Crystal  Symmetry  System  Functional  Remark  Result  experiment
HfZrTi2O8  Pm, #6  neutral titanium self-interstitial, 24-atom cell, chemical potentials of the pure elements  MACE-MPA-0+D3(BJ) (machine-learned potential)  -  formation energy E_f 1.25 eV  -
Sr2ZrTiO6 (100) surface  I4/m, #87  film 5.6 angstroms in thickness  DFT (PBEsol)  -  VBM depth below vacuum 5.44 eV  -
Sb2SeTe2  R3m, #160  -  RPBE+D3(BJ)  -  calculated energy band gap 0.19 eV  Sb2SeTe2 (alloy, R-3m): band gap = 0.24 eV (300 K, infrared transmission)
CeB6  Pm-3m, #221  substitutional neodymium on the cerium site, 1 in every 4 substituted  DFT (PBE)  -  a-axis lattice constant 4.117 Å; average distance from the impurity site to the 24 nearest atoms 3.024 Å; volume change per atom 0.065 %  -
GaInO3  R32, #155  substitutional magnesium on the indium site, 1 in every 8 substituted  DFT (r2SCAN)  -  a-axis lattice constant 5.254 Å; c-axis length 13.91 Å; average distance from the impurity site to the 6 nearest atoms 2.125 Å; volume change per atom -1.160 %  -
Ga4Te2SeS  -  nanosheet  DFT (PBEsol)  doubtful  E_vac − E_CBM 4.13 eV  -
HfZrAs2Br2  P2/m  -  PBE+D3(BJ)  -  a-axis lattice constant 6.230 Å; unit cell dimension b 3.535 Å; c-axis length 6.477 Å; calculated density 6.755 g cm⁻³; average nearest-neighbour interatomic distance 2.674 Å; lattice parameter β (conventional cell) 93.18 deg  -
rock-salt SnTe  Fm-3m  (001) surface, 15.7 Å film  DFT (PBEsol)  -  surface energy per unit area 0.26 J/m^2  -
InGa3P3Sb  P1, #1  -  revTPSS  -  atomic volume 23.6 Å³/atom  -
Ba2ZrTiO6  Fm-3m  Nb substituting for Ti, 1 in 4  PBE+U  -  calculated largest energy gap near the Fermi level 2.575 eV; calculated E_LUMO − E_HOMO 0.000 eV  undoped Ba2ZrTiO6 (alloy, Pm-3m): band gap = 3.3 eV (diffuse reflectance)
CaSi2  -  (11-20)-cut slab, ca. 8 Å thick, outermost calcium exchanged for cadmium  DFT (PBEsol)  doubtful  mean density of states in a window of roughly ±0.2 eV centred on EF 0.261 states/eV per atom  -
InGaAl2O6  Cm, #8  -  DFT (PBE)  doubtful: it includes the strain energy of another functional's geometry  enthalpy of formation -2.19 eV/atom  -
ordered Mg0.5Zn0.5O  P3m1, #156  substitutional aluminum on the magnesium site (site 2 of 3), 16.7% Al-doped  LDA+U  doubtful  total magnetization of the cell 0.145 Bohr magnetons; largest local magnetic moment (spin contribution) 0.024 Bohr magnetons  -
Cd2HgS2Te  P3m1, #156  -  DFT (PBEsol)  -  atomic volume 28.0 Å³/atom  -
vacancy-ordered double perovskite Cs2SnCl6  -  substitutional tellurium on the tin site, 1 in every 4 substituted  DFT (PBE)  -  calculated largest energy gap near the Fermi level 2.322 eV; calculated E_LUMO − E_HOMO 2.322 eV  undoped Cs2SnCl6 (vacancy-ordered double perovskite, Fm-3m): band gap = 3.9 eV
VNiSi (110) surface  F-43m, #216  film 3.8 angstroms in thickness  DFT (PBE)  -  largest local magnetic moment (spin contribution) 1.100 Bohr magnetons  -
Mg2SnSe3  Immm, #71  -  hybrid DFT (HSE06)  -  calculated largest energy gap near the Fermi level 1.257 eV; calculated E_LUMO − E_HOMO 1.257 eV  -
MgGeN2 (11-20) surface  P3m1, #156  film 9.6 angstroms in thickness  HSE06@PBE  -  VBM depth below vacuum 5.72 eV  -
ZrSSe  P3m1, #156  neutral selenium monovacancy, 27-atom supercell  rev-vdW-DF2  doubtful  total magnetization of the cell 0.275 Bohr magnetons; largest local magnetic moment (spin contribution) 0.029 Bohr magnetons  -
wurtzite ZnO (10-10) surface  P63mc, #186  film 14.2 angstroms in thickness  PBE+D4  doubtful: it includes the strain energy of another functional's geometry  surface energy per unit area 1.11 J/m^2  -
MgI2  -  substitutional zinc on the magnesium site in a sheet, 1 in every 12 substituted  HSE06+D3(BJ)  -  E_vac − E_CBM 3.27 eV  -
In2GaSn3  I-4m2, #119  -  DFT (r2SCAN)  doubtful: the cell and its end members may not have kept one structure  ΔE_mix vs. I-4m2 GaSn and I-4m2 InSn 12.13 meV per atom  -
CuIn5S4Se4  Cmm2  neutral S vacancy (next to 1 Cu and 2 In), 28-atom cell  DFT (PBE)  -  mean radial displacement of the defect's first coordination shell (positive outward) -0.007 Å; maximum change in position of a host atom 0.644 Å  -
KMgAs (11-20) surface  P63mc, #186  film 8.9 angstroms in thickness  DFT (PBE)  doubtful: it includes the strain energy of another functional's geometry  surface energy per unit area 0.34 J/m^2  -